{"formula": "trigonal Zn2MgTe3", "sg": "P3m1", "xc": "GGA-PBEsol", "calculated smallest direct gap [eV]": 1.303}
{"formula": "cubic hafnium silicate(110) slab", "sg": "F-43m", "case": "film thickness 11.7 Å", "xc": "HSE06@PBE", "calculated smallest direct gap [eV]": 2.547}
{"formula": "trigonal HfSSe", "sg": "P3m1", "xc": "GGA-PBE", "calculated smallest direct gap [eV]": 1.645}
{"formula": "tetragonal bismuth oxide(001) slab", "sg": "P-42_1c", "case": "film thickness 8.3 Å", "lab value": "bulk Bi2O3 (β, tetragonal, P-421c): band gap = 2.58 eV", "xc": "optB88-vdW", "calculated smallest direct gap [eV]": 1.895}
{"formula": "orthorhombic SnGeN2", "sg": "Ima2", "xc": "GGA-PBEsol", "calculated smallest direct gap [eV]": 1.437}
{"formula": "monoclinic gallium(III) selenide(010) slab", "case": "film thickness 17.5 Å", "lab value": "bulk Ga2Se3 (β, Cc): band gap = 1.98 eV (300 K, electrical)", "xc": "GGA-PBE", "calculated smallest direct gap [eV]": 1.369}
{"formula": "Bi2SSe2", "sg": "R-3m", "xc": "LDA", "remark": "doubtful: the gap is so narrow that the bands may be crossed or inverted", "calculated smallest direct gap [eV]": 0.021}
{"formula": "1T-tin diselenide", "case": "two-dimensional structure, 2-layer-thick film", "lab value": "bulk SnSe2 (CdI2 type, P-3m1): smallest direct gap = 1.97 eV (single crystal, 77 K, allowed direct transitions, optical absorption edge)", "xc": "HSE06@PBE", "calculated smallest direct gap [eV]": 1.546}
{"formula": "orthorhombic TlF", "sg": "Pbcm", "xc": "HSE06@PBE", "calculated smallest direct gap [eV]": 3.825}
{"formula": "orthorhombic sodium nitrite(010) slab", "sg": "Imm2", "case": "film thickness 10.8 Å", "lab value": "bulk NaNO2 (Imm2): optical gap = 3.22 eV (77 K, optical absorption onset)", "xc": "PBE0@PBE", "calculated smallest direct gap [eV]": 4.760}
{"formula": "tetragonal HZO", "sg": "I4_1/a", "xc": "GGA-PBE", "calculated smallest direct gap [eV]": 4.426}
{"formula": "rhombohedral Ga2CS", "sg": "R3m", "xc": "GLLB-SC", "calculated smallest direct gap [eV]": 1.781}
{"formula": "monoclinic Ga2In2S3Te", "sg": "Cm", "case": "two-dimensional structure, 2-layer-thick film", "xc": "HSE06@PBE", "calculated smallest direct gap [eV]": 1.744}
{"formula": "β-indium monoselenide", "case": "two-dimensional structure, thickness 1 layer", "lab value": "InSe (P63/mmc): band gap = 1.34 eV (as the energy of the lowest free exciton, at 17 K, by optical absorption, on a single crystal)", "xc": "r2SCAN+D3(BJ)", "calculated smallest direct gap [eV]": 2.102}
{"formula": "HfGeO4", "sg": "Cmmm", "case": "(100) surface, 9.9 Å film", "xc": "PW91", "calculated smallest direct gap [eV]": 0.417}
{"formula": "trigonal ZnHgSeTe(11-20) slab", "sg": "P3m1", "case": "film thickness 4.3 Å", "xc": "GGA-PBEsol", "calculated smallest direct gap [eV]": 1.994}
{"formula": "monoclinic HfCaRb2Se4(010) slab", "sg": "C2/m", "case": "film thickness 4.0 Å", "xc": "LDA", "calculated smallest direct gap [eV]": 2.445}
{"formula": "CaI2", "sg": "Pnnm", "case": "(001) surface, 11.4 Å film", "xc": "HSE06@PBE", "calculated smallest direct gap [eV]": 4.674}
{"formula": "GeSiCSn", "sg": "P3m1", "case": "(11-20) surface, 3.7 Å film", "xc": "GGA-PBEsol", "calculated smallest direct gap [eV]": 0.771}
{"formula": "tetragonal hafnium oxide(100) slab", "sg": "P4_2/nmc", "case": "film thickness 7.1 Å", "lab value": "bulk HfO2 (monoclinic, P21/c): smallest direct gap = 5.61 eV (powder, 300 K, diffuse reflectance)", "xc": "HSE06@PBE", "calculated smallest direct gap [eV]": 5.655}
{"formula": "rutile titanium dioxide(110) slab", "case": "film thickness 9.7 Å", "lab value": "bulk TiO2 (rutile, P42/mnm): smallest direct gap = 3.2 eV", "xc": "GGA-PBEsol", "calculated smallest direct gap [eV]": 1.429}
{"formula": "rhombohedral AlGaO3(0001) slab", "sg": "R-3", "case": "film thickness 17.7 Å", "lab value": "AlGaO3 (alloy, R-3c): band gap = 6.45 eV (film, XPS energy-loss onset)", "xc": "HSE06@PBE", "calculated smallest direct gap [eV]": 5.602}
{"formula": "γ-copper(I) iodide(110) slab", "sg": "F-43m", "case": "film thickness 6.3 Å", "lab value": "bulk CuI (F-43m): band gap = 3.12 eV", "xc": "HSE06+D3(BJ)", "calculated smallest direct gap [eV]": 2.685}
{"formula": "monoclinic ZnBeSTe(010) slab", "sg": "Cm", "case": "film thickness 3.9 Å", "xc": "HSE06@PBE", "calculated smallest direct gap [eV]": 4.088}